Formula	Symmetry	System	Functional	Remark	Result	measured
rhombohedral ScInS₂	R3m, rhombohedral	-3.6% (0001) biaxial strain	BLYP	-	E_strain 21.14 meV per atom; ⟨σ_∥⟩ (tension positive) -3.986 GPa	-
tetragonal GaAl₄Sb₅	I-4m2, tetragonal	-	TPSS	doubtful: it includes the strain energy of another functional's geometry	E_f -0.12 eV per atom	-
monoclinic FeLa₂TiO₆	P2₁/c, monoclinic	-	HSE06 hybrid DFT	-	E_f -3.15 eV per atom	-
rhombohedral zinc silicon nitride	R3m, rhombohedral	under +4.5% shear between [1-100] and [0001]	r2SCAN meta-GGA	-	E_strain 5.257 meV per atom; shear component of the stress tensor 3.556 GPa	-
tetragonal RaAgSF	P4/nmm, tetragonal	-	MS-PBEl	-	conduction-band effective mass 0.31 mₑ	-
tetragonal WNi₃In₂	P4/mmm, tetragonal	-	HSE06 hybrid DFT	-	cell volume per atom 14.3 Å³/atom	-
triclinic BaAl₂SiSe₆	P1, triclinic	-	GW (G0W0 from HSE06)	-	calculated minimum direct energy gap 4.097 eV	-
orthorhombic LiCd₂InTe₂Se₂	Fmm2, orthorhombic	-	AM05	-	cell volume per atom 30.5 Å³/atom	-
L12 Pt₃Cd	-	at the lattice parameters of Pt₃In	GGA-PBEsol	without LO-TO splitting	ω_max(Γ) 191 cm^-1	-
monoclinic CdZn₂PBr₃	Pm, monoclinic	-	evGW@r²SCAN	-	calculated minimum direct energy gap 3.562 eV	-
Na3HF2	Immm	+0.8% uniaxial strain along [001]	r2SCAN meta-GGA	-	unit-cell parameter a 3.283 Å; cell parameter along the b axis 4.637 Å; c 9.948 Å; theoretical density 2.368 g cm⁻³; average nearest-neighbor distance 2.308 Å; shortest bond length from H to its first coordination sphere 2.318 Å	-
Cs6OS2	P-3m1	-	GGA-PBEsol	-	C33 28.05 GPa; C44 4.63 GPa; Voigt-Reuss-Hill Poisson ratio ν_VRH 0.338; polycrystalline longitudinal sound velocity 2.449 km s⁻¹; isotropic aggregate V_S 1.213 km s⁻¹; Debye temperature Θ_D from the average sound velocity 124.1 K	-
monoclinic calcium monoaluminate	P2₁/m, monoclinic	+1.6% biaxial strain parallel to (001), zero out-of-plane strain	GGA-PBEsol	-	E_strain 6.782 meV per atom; ⟨σ_∥⟩ (tension positive) 6.353 GPa	-
monoclinic Au₂Ga₂Te₃Se	C2, monoclinic	-	PET-OMat-S (machine-learned potential)	doubtful: the cell and its end members may not have kept one structure	AuGaTe₂–AuGaSe₂ mixing energy (I-42d endmembers as reference) 7.054 meV per atom	-
tetragonal Li₂ZnGeTe₄	I-4, tetragonal	-	HISS+SOC	-	conduction-band effective mass 0.58 mₑ	-
trigonal Hg₂Cd₄S₃Se₃	P3m1, trigonal	-	GGA-PBEsol	-	compression modulus 56 GPa	-
tetragonal Al₅P₃As₂	I-4m2, tetragonal	-	PBEsol+D3(BJ)	doubtful	conduction-band effective mass 0.37 mₑ	-
orthorhombic Nb₃Ru₄Al	Cmmm, orthorhombic	-	HSE12	doubtful: the k-mesh, or the interpolation on it, may be too coarse	density of states N(E) averaged over approximately E_F ± 0.2 eV 0.384 states/eV per atom	-
monoclinic InAl₂NAs₂	Cm, monoclinic	-	GGA-PBEsol	-	E_f -0.38 eV per atom	-
hexagonal YHfPt₄Si₂	P-6m2, hexagonal	-	PET-OMat-S (machine-learned potential)	-	frequency of the lowest Γ-point optical mode (negative values denote imaginary frequencies) 67.78 cm^-1	-
rhombohedral ZnVN₂	R-3m, rhombohedral	-	GGA-PBEsol	-	C13 164.8 GPa; C33 413.4 GPa; C44 39.89 GPa; unscreened plasma energy averaged over polarisation directions 4.150 eV; ab-plane unscreened plasma frequency 4.938 eV; c-axis unscreened plasma energy 1.699 eV	-
tetragonal Pt₂NiRu₅	I4/mmm, tetragonal	-	r²SCAN+rVV10	-	cell volume per atom 13.5 Å³/atom	-
CsCl-type PdIn	-	uniaxially strained by +2.25% along [111]	r2SCAN meta-GGA	-	cell volume per atom 17.6 Å³/atom	-
tetragonal PdCu₄	I4/m, tetragonal	uniaxially strained by +0.75% along [001]	r2SCAN meta-GGA	-	average transverse strain -0.313 %	-
hexagonal InFeO₃	-	3 GPa	GGA-PBEsol	not the ground state; doubtful; without LO-TO splitting	ω_max(Γ) 688 cm^-1	-
orthorhombic AgZnCl₃	Cmc2₁, orthorhombic	-	HSE06+D3(BJ)	without LO-TO splitting	ω_max(Γ) 320 cm^-1	-
monoclinic NbNiPt	C2/c, monoclinic	+1.5% (001) biaxial strain	r²SCAN+SOC	-	density of states N(E) averaged over approximately E_F ± 0.2 eV 0.688 states/eV per atom	-
cubic Y₂PtAg	Fm-3m, cubic	-	GGA-PBEsol	-	cell volume per atom 21.6 Å³/atom	-
tetragonal AgHf₂Ti	P4/mmm, tetragonal	-	MACE-MPA-0 (machine-learned potential)	-	compression modulus 115 GPa	-
hexagonal Pt₃InSb	P-6m2, hexagonal	-	GGA-PBEsol	-	density of states N(E) averaged over approximately E_F ± 0.2 eV 0.498 states/eV per atom	-
monoclinic potassium trifluorostannate(II)	P2₁/m, monoclinic	-	DFT-LDA	doubtful	directionally averaged hole effective mass (harmonic mean) 2.694 mₑ	-
monoclinic ZrO2	P21/c	-2.4% uniaxial strain along [010]	HSE06 hybrid DFT	-	calculated minimum direct energy gap 5.454 eV	unstrained ZrO2 (monoclinic, P21/c): smallest direct gap = 5.3 eV (electron energy loss spectroscopy)